DFT results

BiGa7Se20 (Cm) was studied in rev-vdW-DF2, where its cell volume per atom equals 26 A^3/atom.
Sc₅Ge₄ (Pnma) was studied in r²SCAN+rVV10, where its cell volume per atom equals 20 A^3/atom.
Within r2SCAN meta-GGA, Bi₇Zn₁₆AlV₈O₄₈ (P1) is found to have a cell volume per atom of 13 A^3/atom.
Experimentally, Pr2Ni7P4 (Pmn21) has a volume of 13.99 Å³/atom (diffraction). Within r2SCAN meta-GGA, Pr₂Ni₇P₄ (Pmn2₁) is found to have a cell volume per atom of 14 A^3/atom.
Experimentally, PrAlO3 (R-3c) has a volume of 10.78 Å³/atom (diffraction). rhombohedral PrAlO₃ was studied in r2SCAN meta-GGA, where its cell volume per atom equals 11 A^3/atom.
Within r2SCAN meta-GGA, Mg₄NiRh₃ (R-3m) is found to have a cell volume per atom of 14 A^3/atom.
Within HSE06 hybrid DFT, HgCd24Be7O32 (Cm) is found to have a cell volume per atom of 14 A^3/atom.
Within r2SCAN meta-GGA, Ta₂ZnB (P6₃/mmc) is found to have a cell volume per atom of 15 A^3/atom.
Within r²SCAN+U, Sr₁₆V₇WO₃₂ (P-1) is found to have a cell volume per atom of 13 A^3/atom.
HfS3 (P21/m) was studied in HSE06+D3, where its cell volume per atom equals 20 A^3/atom.
TlAg₁₅Ga₁₆Se₂₄S₈ (P1) was studied in r²SCANh, where its cell volume per atom equals 24 A^3/atom.
Ca₂TiO₄ (I4/mmm) was studied in r²SCAN+rVV10, where its cell volume per atom equals 12 A^3/atom.
Within r2SCAN meta-GGA, CaPt₅ (P6/mmm) is found to have a cell volume per atom of 18 A^3/atom.
Within r2SCAN meta-GGA, HfPtGe (Pnma) is found to have a cell volume per atom of 17 A^3/atom.
Within r²SCAN+U, Zr₁₅VO₃₂ (P1) is found to have a cell volume per atom of 12 A^3/atom.
Within r2SCAN meta-GGA, Sc₄PSe₃ (Cmmm) is found to have a cell volume per atom of 20 A^3/atom.